[rMS-RPBEl] Ru2CuAl3, (010)-cut slab, thickness ≈ 12 Å, indexed as {110} in the underlying cubic cell: WF = 4.69 eV
[MS-PBEl] HfZr2C3 (I4/mmm), (001) surface, 13.9 Å film (remark: doubtful: it includes the strain energy of another functional's geometry): surface energy σ = 1.52 J/m2
[HSE12s] Hf3S2Se2Te2 (C2), nanosheet, 2-layer-thick film: E_vac − E_CBM = 4.92 eV
[HISS] Zr (Fm-3m), (110) surface, 11.0 Å film: computed energy band gap = 0.00 eV [experimental value: bulk Zr (phase not stated): band gap = 0 eV (a metal, no gap)]
[r²SCAN+rVV10] L12 MnNi3 (Pm-3m), Li substituting for Ni, substituted fraction x = 1/24: substitution energy = 0.84 eV
[GAM] CuMnSnSe4 (Imma): density of states N(E) averaged over approximately EF ± 0.4 eV = 0.321 states/eV per atom, near-EF spin polarization = 39.99 %, maximum spin magnetic moment on a single atom = 3.800 Bohr magnetons
[r²SCAN+SOC] Ti2RhC (R-3m): density of states N(E) averaged over approximately EF ± 0.4 eV = 0.628 states/eV per atom
[HSE06 hybrid DFT] LuFe4Ge2, (100) film, about 10 Å thick, with Si for the outermost Ge: computed energy band gap = 0.00 eV
[r2SCAN meta-GGA] Ba2LuScAu2Te6 (C2/m): atomic volume = 31.2 Å³ per atom
[MS-B86bl] IrCo2Ag (R-3m), Ni substituting for Co (next to 9 Co and 3 Ir), 6.25% Ni-doped: density of states N(E) averaged over approximately EF ± 0.4 eV = 0.893 states/eV per atom, near-EF spin polarization = -39.93 %, total magnetic moment per cell = 27.39 Bohr magnetons, maximum spin magnetic moment on a single atom = 1.865 Bohr magnetons
[DFT (PBEsol)] Ba2CaCdTi2Se8 (Pm): ΔHf = -1.34 eV atom⁻¹
[DFT (PBEsol)] CoSn2 (I4/mcm), Nb substituting for Sn, substituted fraction x = 1/16: substitution energy = 0.36 eV
[HSE12s] TbScGe (I4/mmm): density of states N(E) averaged over approximately EF ± 0.2 eV = 0.327 states/eV per atom, near-EF spin polarization = 51.94 %, maximum spin magnetic moment on a single atom = 6.295 Bohr magnetons
[DSH] Li3PO4 (I-42m): computed energy band gap = 10.44 eV [experimental value: Li3PO4 (Pnma): optical gap = 8.37 eV (single crystal, 78 K, optical absorption edge at K = 100 cm-1)]
[r2SCAN meta-GGA] SrRuZnP (P4/nmm), neutral Zn vacancy, 32 atoms per supercell, pure elements as reference (remark: doubtful): formation enthalpy = 0.35 eV
[DFT (PBEsol)] Rh2Pd13 (P-1), Cu substituting for Rh, 1 in 4: lattice parameter a = 4.723 Å, b lattice parameter = 6.102 Å, c-axis lattice parameter = 8.183 Å, average distance from the impurity site to the 12 nearest atoms = 2.700 Å, lattice volume change on a per-atom basis = -0.397 %
[r2SCAN meta-GGA] Hf2PdAl3 (P63/mmc): lattice parameter a = 5.297 Å, c-axis lattice parameter = 8.330 Å
[HISS] GaAl2Te3 (C2/m), Cd substituting for Al (next to 1 Al and 3 Te), substituted fraction x = 1/12 (remark: doubtful): total magnetic moment per cell = 1 Bohr magnetons
[HSE06 hybrid DFT] LaAu (Pnma): density of states N(E) averaged over approximately EF ± 0.2 eV = 0.623 states/eV per atom
[r2SCAN meta-GGA] CrAg8(001) (I4/mmm), film thickness 6.1 Å: WF = 4.21 eV
[r²SCAN+SOC] Sc5Co2As (Fmmm), Ge substituting for As, substituted fraction x = 1/4: density of states N(E) averaged over approximately EF ± 0.4 eV = 0.944 states/eV per atom
[r²SCAN+SOC] Sc2SbBi (Pbcm), (010) surface, 10.8 Å film (remark: doubtful: it includes the strain energy of another functional's geometry): surface energy σ = 0.88 J/m2
[r²SCAN+SOC] TiRu4Ge3(100) (I4/mmm), film thickness 8.5 Å: computed energy band gap = 0.00 eV
[HSE06 hybrid DFT] Hf8Ni4AsP3 (Cm): computed energy band gap = 0.00 eV